Simulation summary

formula & symmetry & case & theory & remark & result & measured \\
\hline
RuNi₂Ga & P4/mmm, tetragonal & - & DFT-PBEsol & without LO-TO splitting & highest phonon wavenumber at q = 0 (without LO–TO splitting) 278 cm⁻¹ & - \\
Sc₄RhCo₂Cd & R-3m, rhombohedral & - & PET-OMat-S (machine-learned potential) & - & volume per atom 17.4 Å3/atom & - \\
ordered Mg₀.₇₅Zn₀.₂₅S₀.₂₅Te₀.₂₅Se₀.₅ & Amm2, orthorhombic & - & DFT-PBEsol & - & direction-averaged hole mass mh (harmonic mean) 0.429 m0; G_VRH 16.83 GPa; modulus of elasticity (Hill average) 45.24 GPa; Poisson's ratio from the Hill-averaged bulk and shear moduli 0.344; polycrystalline P-wave velocity 4.395 km s⁻¹ & - \\
Eu2SnSeTe2 & Immm & - & PET-OMat-S (machine-learned potential) & - & lowest Γ-point phonon frequency excluding acoustic modes (imaginary reported as negative) -53.97 cm⁻¹ & - \\
RuInF₆ & R-3m, rhombohedral & - & DFT (LDA) & not the ground state & net magnetization 0.19 Bohr magnetons per atom & - \\
SrPtI₆ & R-3m, rhombohedral & - & r2SCAN+D3(BJ) & - & ρ 5.032 g/cc; ⟨dNN⟩ 2.773 Å; unit cell dimension a 12.25 Å; c-axis length 7.958 Å; mean first-shell distance at the I site 2.697 Å & - \\
CsSiH & P2₁/m, monoclinic & - & PET-MAD-S 1.6 (machine-learned potential) & - & bulk modulus B 17 GPa & - \\
C₁₇H₁₅NO₄ & P1, triclinic & - & PBEsol+D3(BJ) & - & me* 4.71 m0 & - \\
Y₂NiZn & P4/mmm, tetragonal & - & SevenNet-l3i5 (machine-learned potential) & - & single-crystal elastic constant C44 2.37 GPa; Poisson's ratio from the Hill-averaged bulk and shear moduli 0.432; polycrystalline P-wave velocity 3.684 km s⁻¹; vt (polycrystal) 1.274 km s⁻¹; Debye temperature from elastic constants 155.8 K & - \\
alpha-Li₃N & - & - & DFT-r2SCAN & without LO-TO splitting & highest phonon wavenumber at q = 0 (without LO–TO splitting) 682 cm⁻¹ & - \\
Sr2AuSbO6 & C2/m & on the lattice of Sr2AuBiO6 & DFT-HSE06 & - & theoretical smallest direct gap 3.321 eV; direction-averaged hole mass mh (harmonic mean) 2.919 m0 & - \\
HfNbMn₂ & P4/mmm, tetragonal & - & DFT-PBEsol & - & net magnetization 0.09 Bohr magnetons per atom & - \\
TiIrGe & P-6m2, hexagonal & - & DFT-r2SCAN & - & polycrystalline P-wave velocity 5.244 km s⁻¹; vt (polycrystal) 2.658 km s⁻¹; Debye temperature from elastic constants 359.9 K & TiIrGe (Pnma): Debye temperature 399 K (polycrystal, calorimetric, T^3 term of low-temperature specific heat) \\
TaMo2S4 & C2/m & on the lattice of VMo2S4 & DFT-HSE06 & - & mean density of states in a window of roughly ±0.2 eV centred on EF 0.210 states/eV per atom & - \\
CsEuTe2 & P63/mmc & +2.4% uniaxial strain along [0001] & DFT-PBEsol & - & theoretical band gap Eg 0.00 eV & - \\
BaSiS₃ & C2/m, monoclinic & lattice fixed to that of BaSiSe₃ & DFT-PBEsol & doubtful & direction-averaged hole mass mh (harmonic mean) 1.861 m0 & - \\
MgNiGaO₄ & Imma, orthorhombic & - & r2SCAN+rVV10 & - & theoretical band gap Eg 0.00 eV & - \\
InGaS2Se & Cmc21 & - & r2SCAN+D3(BJ) & - & theoretical smallest direct gap 2.098 eV & - \\
NbZnI₄ & C2/m, monoclinic & lattice fixed to that of NbCdI₄ & r2SCAN+D3(BJ) & - & mean density of states in a window of roughly ±0.2 eV centred on EF 0.768 states/eV per atom & - \\
TiCoCu & I4mm, tetragonal & - & MACE-MPA-0 (machine-learned potential) & without LO-TO splitting & highest phonon wavenumber at q = 0 (without LO–TO splitting) 270 cm⁻¹ & - \\
Ni₃Au₈ & C2/m, monoclinic & - & DFT-r2SCAN & doubtful: the average over energy may be far from the value at the Fermi level itself, and can even change the other way & mean density of states in a window of roughly ±0.4 eV centred on EF 0.874 states/eV per atom & - \\
LuB₁₂ & Fm-3m, cubic & lattice fixed to that of NpB₁₂ & r2SCAN-L & - & mean density of states in a window of roughly ±0.4 eV centred on EF 0.076 states/eV per atom & - \\
Au₆PbBi & Pmm2, orthorhombic & - & DFT-PBEsol & - & volume per atom 20.4 Å3/atom & - \\
NaBaCoH₆ & F-43m, cubic & - & DFT-HSE06 & - & ΔHf -0.45 eV atom⁻¹ & - \\
MgLiCuSnSTe₃ & P1, triclinic & - & DFT-PBEsol & - & direction-averaged hole mass mh (harmonic mean) 0.452 m0; median photon energy hν for optical transitions 3.409 eV & - \\
Au2MgZn & P4/mmm & - & SevenNet-l3i5 (machine-learned potential) & - & lowest Γ-point phonon frequency excluding acoustic modes (imaginary reported as negative) 52.86 cm⁻¹ & - \\
cubic TaC & - & - & DFT (LDA) & - & mean density of states in a window of roughly ±0.2 eV centred on EF 0.306 states/eV per atom; ⟨vF⟩ 9.644 10⁵ m/s & - \\
W₃Si₅C₈ & P3m1, trigonal & - & DFT-r2SCAN & - & ΔHf 0.12 eV atom⁻¹ & - \\
fergusonite LaNbO4 & C2/c & +2.25% shear strain between [100] and [010] & r2SCAN+D3(BJ)-ATM+SOC & - & me* 1.29 m0 & - \\
W3Mo2 & Fmmm & - & DFT (LDA) & - & mean density of states in a window of roughly ±0.2 eV centred on EF 0.535 states/eV per atom & - \\
WMn₂ & Fd-3m, cubic & - & MACE-MPA-0 (machine-learned potential) & - & bulk modulus B 202 GPa & - \\
BaAuN & C2/c, monoclinic & - & TM & doubtful: it includes the strain energy of another functional's geometry & ΔHf -0.32 eV atom⁻¹ & - \\